Within r2SCAN meta-GGA, Sc₃B₂NS (R3m) is found to have a volume of 12.4 Å³ per atom.
SrZn₂Sb₂ (P3̄m1) was studied in HSE06 hybrid DFT, where its computed band gap equals 0.34 eV. When it is measured, the band gap is 0.27 eV (polycrystal, thermal gap from the Seebeck maximum).